Simulation summary

perovskite rubidium trifluoromanganate was studied in r2SCAN, where its maximum local spin moment equals 4.572 Bohr magnetons.

Within PBE+U, Ge₂FeVO₆ [C2/c] is found to have a maximum local spin moment of 3.740 Bohr magnetons.

Within WC, a 2D sheet of chromium(III) oxide chloride (CrOCl) is found to have a maximum local spin moment of 2.702 Bohr magnetons.

Li₂Cr₃TeO₈ [R3̄m] was studied in PBEsol, where its maximum local spin moment equals 2.671 Bohr magnetons.

CoF2 [P42/mnm] was studied in WC, where its maximum local spin moment equals 2.602 Bohr magnetons. As measured, CoF2 (P42/mnm) has an ordered moment of 2.57 μB (for Co, at a low temperature).

Within PBE, Lu₅Fe₂B₂C₅ [Cmmm] is found to have a maximum local spin moment of 0.990 Bohr magnetons.

Within HSEsol, LaFe₃B₄O₁₂ [R32] (remark: not the ground state) is found to have a maximum local spin moment of 4.275 Bohr magnetons.

LiCr₂InF₈ [I422] (spin-polarized, FM) was studied in PBE, where its maximum local spin moment equals 3.036 Bohr magnetons.